Simulation summary

compound & space group & case & method & remark & result & experiment \\
\hline
Si2 Sn1 & C2/m & - & r²SCAN & - & electronic DOS in a window of about ±0.4 eV centered on the Fermi energy 0.117 states/eV per atom & - \\
Hf1 Si2 Ti1 & P21/m & point defect Zr(Hf), 25% Zr-doped, at a (100) biaxial strain of +3% (ordered structure's axes) & PBE & - & lattice parameter a 5.072 Å; lattice parameter b 3.830 Å; c lattice constant 6.963 Å; mean distance between the dopant and its 7 nearest neighbours 2.762 Å; change in average atomic volume 0.299 % & - \\
Mo1 O8 Ti1 W2 & Cm & point defect N(O) (site 6 of 8), 12.5% N substitution & AM05 & - & electronic DOS in a window of about ±0.4 eV centered on the Fermi energy 0.208 states/eV per atom & - \\
Mo1 S4 Ta1 & Pm & free-standing 2D crystal, 1L & PBE+D3(BJ) & - & workfunction 5.95 eV & - \\
Nb & - & - & PBEsol & - & volume per atom 17.4 Å3/atom & volume 17.98 Å³/atom (diffraction) \\
Ga3 In1 S1 Se3 & P3m1 & point defect V(Ga)⁰ (next to 1 Ga and 3 S), (0001) biaxial strain ε = +2% (indexed on the ordered crystal's axes), 32 atoms per cell & r2SCAN+D4 & doubtful & total magnetization of the cell 0.222 μB; largest local spin magnetic moment μ_spin 0.018 μB & - \\
Sn2PbSi & P21/m & Sb substituting for Pb, 1 in 8 & LDA & doubtful: it includes the strain energy of another functional's geometry & ΔE_sub -0.04 eV & - \\
rock-salt SrO & - & point defect N(O), 1-in-16 replacement & LDA & - & lattice parameter a 5.069 Å; mean distance between the dopant and its 6 nearest neighbours 2.563 Å; change in average atomic volume 0.577 % & - \\
Na4Br3Cl & Pm-3m & - & PBE & - & volume per atom 26.3 Å3/atom & - \\
InGa2AlAs4 & R3m & neutral As vacancy (next to 4 Ga), 32-atom cell, from the pure elements & PET-OMat-S+D3(BJ) (machine-learned potential) & doubtful & formation energy 3.02 eV & - \\
Cd2 S1 Se1 & P3m1 & - & PET-OMat-S+D3(BJ) (machine-learned potential) & - & second-order elastic constant C44 12.83 GPa; Hill-averaged Poisson ratio 0.375; polycrystalline P-wave velocity 3.750 km s⁻¹; transverse wave speed cT in a polycrystalline solid 1.677 km s⁻¹; Debye temperature (elastic) 187.9 K & - \\
tetragonal CsAuCl3 perovskite & - & point defect V(Cl)⁰ (site 1 of 2), 30-atom supercell, referenced to the pure elements & SevenNet-0 (machine-learned potential) & - & formation energy 1.04 eV & - \\
Co1 Ni1 Si4(110) slab & C2/m & 10.8 Å thin film & PBE & - & electronic DOS in a window of about ±0.2 eV centered on the Fermi energy 0.420 states/eV per atom & - \\
ScHf2ZrN & Cmcm & - & PET-OMat-S (machine-learned potential) & - & bulk modulus 109 GPa & - \\
Cu1 O1 S1 Y1(11-20) slab & R3m & 11.4 Å thin film & r²SCAN & doubtful: it includes the strain energy of another functional's geometry & specific surface energy 0.97 J m-2 & - \\
In2GaAs2Sb & P3m1 & (11-20) surface, 4.3 Å film & PBE+D4 & - & IP 5.03 eV & - \\